Crystal, Space group, System, Functional, V/N [Å³ per atom], experiment
InAlB2As4, I-42m, -, B1WC, 18.7, -
C8H6Br4, P-1, under an applied pressure of 8 GPa, r2SCAN+D3(BJ), 11.0, "C8H6Br4 (P-1) at ambient pressure: volume = 14.70 Å³/atom (100 K, diffraction)"
Ge5CdSe4Te2, Pmm2, -, r²SCAN, 24.3, -
B20 CoSi, P213, +2% uniaxial strain along [111], HSE, 10.4, -
TaCo4Au, F-43m, no spin, r²SCAN, 12.2, -
Hf2ZrSnS8, P1, -, rev-vdW-DF2, 22.5, -
Pd4Ni3Sn2, C2/m, -, PET-OMat-S (machine-learned potential), 14.8, -
SrNi2Pb2, I4/mmm, -, HSE, 23.3, -
C22H10Cl4N2, P-1, under an applied pressure of 6 GPa, r2SCAN+rVV10, 9.6, "C22H10Cl4N2 (P-1) at ambient pressure: volume = 12.57 Å³/atom (174 K, diffraction)"
Mn4GaC2As, P-6m2, under an applied pressure of 3 GPa, MACE-MPA-0 (machine-learned potential), 10.6, -
SrTiO3, R3m, -, GGA-PBEsol, 11.8, SrTiO3 (Pm-3m): volume = 11.85 Å³/atom (diffraction)
In2Ga3Al3As8, P3m1, "P3m1 ordering, 40% unlike pairs", HSE, 24.2, -
In2AlN2As, P3m1, -, GGA-PBEsol, 16.8, -
Ag3TeSe4, C2/m, "C2/m ordering, 42% unlike pairs", PET-OMAD-S (machine-learned potential), 21.5, -
TaW6, C2/m, -, r²SCAN, 16.2, -
W17O47, P2/m, -, GGA-PBEsol, 13.4, volume = 13.41 Å³/atom (diffraction)